r2SCAN predicts that MgAl2O4 (space group #121) has a bulk modulus of 113 GPa. In experiments on MgAl2O4 (normal spinel, Fd-3m), the bulk modulus is 193 GPa (literature compression study). r²SCAN+rVV10 predicts that the (10-12) surface plane of NiAs-type VTe (space group #194) has a surface energy of 0.96 J/m². r2SCAN predicts that LaHfNbO5 (space group #13) has a volume of 13.8 Å³ per atom. r2SCAN gives NaAcAlNbO6 (space group #146) a net magnetic moment of 0.00 μB per atom.